| crystal | symmetry | theory | computed Eg [eV] | measured |
|---|---|---|---|---|
| rock-salt KCl | Fm-3m | DFT-PBEsol | 5.09 | band gap 8.5 eV |